{"formula": "R-phase BiFeO3", "xc": "r2SCAN+D3", "lattice parameter along the a axis [Å]": 5.561, "c lattice constant [Å]": 13.768, "measured": "a = 5.581, c = 13.876 Å (rhombohedral perovskite, 298 K)"}
{"formula": "half-Heusler TiNiSn", "xc": "r2SCAN+D4", "longitudinal sound speed cl [km/s]": 5.77, "shear wave velocity [km/s]": 3.26, "T_Debye [K]": 420, "measured": "Debye temperature = 417 K (calorimetric, low-temperature specific heat)"}
{"formula": "Bi2Hg3S2Cl8", "sg": "C2/m, #12", "xc": "RPBE", "remark": "it relaxed far from the starting structure", "lattice parameter along the a axis [Å]": 13.494, "b [Å]": 7.938, "c lattice constant [Å]": 10.327, "β angle [deg]": 107.87, "measured": "a = 12.938, b = 7.383, c = 9.261 Å (on the paper's own axes)"}
{"formula": "alpha-Zn2SiO4", "xc": "BEEF-vdW", "computed bandgap [eV]": 2.9, "measured": "band gap = 5.4 eV (willemite)"}
{"formula": "magnesite (MgCO3)", "sg": "R-3c", "xc": "LAK", "G (polycrystalline average) [GPa]": 74.0, "effective isotropic Young modulus Y [GPa]": 185, "Poisson's ratio (polycrystalline average)": 0.249, "C11 [GPa]": 277, "C12 [GPa]": 78.9, "C13 [GPa]": 63.9, "measured": "shear modulus = 68 GPa (Voigt-Reuss-Hill average of ultrasonic constants), Young's modulus = 169.7 GPa (magnesite), Poisson's ratio = 0.247 (magnesite), C11 = 259 GPa (magnesite, 298 K), C12 = 75.6 GPa (ultrasonic), C13 = 59.6 GPa (Brillouin spectroscopy)"}
{"formula": "zinc-blende GaN", "sg": "F-43m", "xc": "BLYP", "atomic volume [A^3/atom]": 12, "measured": "GaN (P63mc): volume = 11.52 Å³/atom (diffraction)"}
{"formula": "fluorite CdF2", "sg": "Fm-3m, #225", "xc": "OFR2", "computed Eg (direct) [eV]": 3.56, "measured": "smallest direct gap = 8.7 eV"}
{"formula": "B1 RbF", "xc": "LDA", "computed bandgap [eV]": 5.7, "measured": "band gap = 10.3 eV (NaCl structure)"}
{"formula": "tetragonal BiOI", "xc": "PBE", "atomic volume [A^3/atom]": 28, "measured": "volume = 24.16 Å³/atom (diffraction)"}
{"formula": "phenacite-type Ge3N4", "xc": "r2SCANh", "lattice parameter along the a axis [Å]": 8.021, "c lattice constant [Å]": 3.072, "measured": "a = 8.028, c = 3.077 Å (β)"}
{"formula": "chalcopyrite AgGaS2", "sg": "I-42d, #122", "xc": "optB86b-vdW", "E_form [eV atom⁻¹]": -0.5, "measured": "formation enthalpy = -302.8 kJ/mol, or -0.7846 eV/atom (298 K, EMF)"}
{"formula": "Mn2SiO4", "sg": "Pnma", "xc": "PBEsol", "longitudinal sound speed cl [km/s]": 6.56, "shear wave velocity [km/s]": 3.17, "T_Debye [K]": 469, "measured": "longitudinal speed of sound = 6.988 km/s (olivine, single crystal, 298 K, Hill average of single-crystal constants, resonance), transverse speed of sound = 3.636 km/s (olivine, single crystal, 298 K, Hill average of single-crystal constants, resonance), Debye temperature = 535.2 K (olivine, single crystal, 298 K, from elastic constants, Hill average of single-crystal constants, resonance)"}
{"formula": "A15 Ti3Ir", "xc": "HSE06+D3", "spin moment of titanium [μB]": 0.33}
{"formula": "FeCr2O4", "sg": "Fd-3m", "xc": "revPBE", "bulk modulus K [GPa]": 167, "measured": "bulk modulus = 203.7 GPa (298 K, adiabatic)"}
{"formula": "beta-GaS", "sg": "P63/mmc, #194", "xc": "B3LYP", "remark": "it relaxed far from the starting structure", "computed bandgap [eV]": 3.2, "measured": "band gap = 2.5 eV"}
{"formula": "Heusler Mn2VGa", "sg": "Fm-3m, #225", "xc": "r2SCAN+D4", "lattice parameter along the a axis [Å]": 6.027, "measured": "a = 5.905 Å (L21, 298 K)"}